First-principles data

crystal & symmetry & system & measured & theory & volume [Å³ per atom] \\
\hline
CaMgSi2P4 & I-4 & - & - & PET-MAD-S 1.6+D3(BJ) (machine-learned potential) & 21.0 \\
C$_{2}$H$_{6}$Se$_{6}$ & No. 14 & pressurized to 6 GPa & - & MACE-MPA-0+D3(BJ) (machine-learned potential) & 13.6 \\
C10H6Se2 & P-1 & at 0.5 GPa & C10H6Se2 (P-1) at ambient pressure: volume 12.25 Å³/atom (298 K, diffraction) & r2SCAN+D3(BJ) & 11.2 \\
InPd$_{2}$Zr$_{2}$As & No. 122 & - & - & r2SCAN & 20.4 \\
BiScNa$_{2}$Se$_{2}$S$_{2}$ & No. 10 & - & - & HSE06 & 23.6 \\
ordered Ba$_{0.25}$Ca$_{0.75}$O & No. 65 & pressurized to 4.5 GPa & - & r2SCAN & 15.1 \\
CsCl-type caesium bromide & - & - & - & PET-MAD-S 1.6 (machine-learned potential) & 40.4 \\
PbTi2SnO6 & Fm-3m & - & - & SevenNet-l3i5 (machine-learned potential) & 12.4 \\
MnS$_{6}$F$_{2}$ & No. 12 & non-spin-polarized & - & LDA & 15.6 \\
ordered Hg$_{0.5}$Zn$_{0.5}$S$_{0.5}$Te$_{0.5}$ & No. 160 & - & - & Stillinger-Weber (force field) & 26.6 \\
Pt5Cd & Cmmm & - & - & TM & 15.6 \\
dimanganese boride & No. 140 & - & volume 9.29 Å³/atom (diffraction) & vdW-DF2 & 9.1 \\
C$_{12}$H$_{4}$I$_{4}$O$_{2}$S$_{4}$ & No. 2 & - & volume 17.76 Å³/atom (300 K, diffraction) & optPBE-vdW & 17.7 \\
NbZr & No. 25 & - & - & PET-OMat-S (machine-learned potential) & 20.4 \\
ordered CuIn$_{0.5}$Al$_{0.5}$S$_{1.5}$Te$_{0.25}$Se$_{0.25}$ & No. 1 & pressurized to 0.5 GPa & - & MACE-MPA-0 (machine-learned potential) & 21.6 \\
ZnCu$_{2}$GeS$_{3}$Te & No. 1 & pressurized to 4 GPa & - & HSE06 & 19.7 \\